Cd(H2PO3)2·H2O (P-1): theory against experiment

Volume: calculated: r2SCAN+rVV10 10.11 Å³/atom | lab: 10.47 Å³/atom (diffraction)